DFT results

ordered Sc₀.₅In₀.₂₅Ga₀.₂₅N (Cmmm, No. 65) was studied in GGA-PBE, where its cell length a equals 6.373 Å, its b-axis length equals 9.173 Å and its c-axis length equals 3.165 Å.
In the lab, MgF2 (P42/mnm) shows a = 4.621 Å (tetragonal) and a density of 3.18 g/cm³ (sellaite). rutile MgF₂ (P4₂/mnm, No. 136) was studied in GGA-PBE, where its cell length a equals 4.697 Å, its c-axis length equals 3.094 Å, its crystallographic density D_x equals 3.031 g/cm^3, its average nearest-neighbor distance equals 2.016 Å and its Mg–neighbour distance averaged over the 6 closest atoms equals 2.021 Å.
In the lab, PdCoO2 (R-3m) shows a = 2.83, c = 17.73 Å (3R delafossite, 300 K). Within GGA-PBE, delafossite PdCoO₂ is found to have a cell length a of 2.861 Å and a c-axis length of 17.84 Å.
Br incorporated on the Se sublattice (next to 4 Hg) in Hg₃Zn₃S₄Se₂ (P3m1, No. 156) (1 in 6) was studied in GGA-PBEsol, where its cell length a equals 4.007 Å, its c-axis length equals 20.32 Å, its mean dopant–neighbour distance over the 4 closest atoms equals 2.919 Å and its relative change in volume per atom equals 1.208 %.
K₂Se (potassium selenide) (I4/mmm, No. 139) (under +1.5% of biaxial strain in the (001) plane) was studied in GGA-PBEsol, where its cell length a equals 5.468 Å and its c-axis length equals 7.541 Å.
Au incorporated on the Mg sublattice (site 3 of 3) in Mg₅ZnO₆ (magnesium zinc oxide) (C2/m, No. 12) (10% Au) was studied in GGA-PBEsol, where its cell length a equals 13.09 Å, its b-axis length equals 3.045 Å, its c-axis length equals 6.075 Å, its mean dopant–neighbour distance over the 6 closest atoms equals 2.279 Å and its relative change in volume per atom equals 4.404 %.
HgZn5S4Se2 (Cm) was studied in r2SCAN meta-GGA, where its cell length a equals 20.52 Å, its b-axis length equals 3.904 Å, its c-axis length equals 6.457 Å, its crystallographic density D_x equals 5.225 g/cm^3, its average nearest-neighbor distance equals 2.375 Å and its interaxial angle β in the conventional cell equals 90.40 °.
Within GGA-PBE, intermetallic RuCo₂Ni₂ (R3̄m, No. 166) is found to have a cell length a of 2.558 Å and a c-axis length of 30.87 Å.